Simulation summary

[GGA-PBEsol] MnNi2Al in Fm-3m: cell parameter a = 5.716 Å, mass per unit volume = 7.090 g cm⁻³, mean distance to the closest neighbouring atom = 2.475 Å, shortest interatomic distance d_min = 2.475 Å [experimental value: a = 5.818 Å (powder, X-ray diffraction)]
[DFT-LDA] TiAg in P4/nmm, No. 129: cell parameter a = 2.841 Å, cell length c = 7.937 Å [experimental value: a = 4.11 Å (tP4)]
[GGA-PBEsol] yttrium sesquioxide in R-3c, No. 167, (0001) surface, film thickness 10.1 Å: ionization energy = 3.5 eV
[MACE-MPA-0 (machine-learned potential)] Al2NP in P3m1, No. 156, Ge_P, substitution level 1/9: substitution energy = 2.0 eV
[DFT-LDA] Zn3Pb2SiCl18, freestanding sheet: average electron effective mass = 1.13 m₀
[HSE] LiMg6MnO8 in P4/mmm, No. 123: largest local magnetic moment (spin contribution) = 3.345 μB
[GGA-PBEsol] titanium orthosilicate in Cmmm, No. 65, (100) surface, film thickness 15.7 Å: ionization energy = 7.5 eV
[GGA-PBE] In2GaAlN4 in I-4, No. 82: V/N = 13 Å³/atom
[GGA-PBE] SnSi3O8 in Immm, No. 71: cell parameter a = 5.681 Å, b lattice parameter = 6.118 Å, cell length c = 6.330 Å
[r²SCAN] TaPbS2 in P63/mmc, No. 194, neutral V_S, 32-atom supercell, elemental reference states (remark: doubtful: it includes the strain energy of another functional's geometry): defect formation enthalpy ΔH_f = 3.3 eV
[rev-vdW-DF2] NbWS2Te2 in P-6m2, No. 187, neutral Te_i, 24-site supercell: maximum host-atom displacement = 1.180 Å
[DFT-LDA] HfTiO4 in Pmc21, (110) surface, 7.1 Å film: conduction band minimum below the vacuum level = 4.4 eV
[r²SCAN] SrPd2As2 in I4/mmm, No. 139, Y_Sr, substitution level 1/5: DOS near E_F (about ±0.4 eV) = 0.382 states/eV per atom
[PET-OMat-S (machine-learned potential)] chalcostibite copper antimony disulphide, (100) surface, film thickness 12.0 Å: surface formation energy = 0.4 J m-2
[r²SCAN+D3(BJ)] ThAg2 in P6/mmm, No. 191: ΔE_f = -0.1 eV/atom
[r²SCAN] Be2GaTi3 in P-3m1, neutral Be-on-Ti antisite (next to 6 Be, 2 Ga and 6 Ti), 36-atom cell, from the pure elements: defect formation enthalpy ΔH_f = 0.5 eV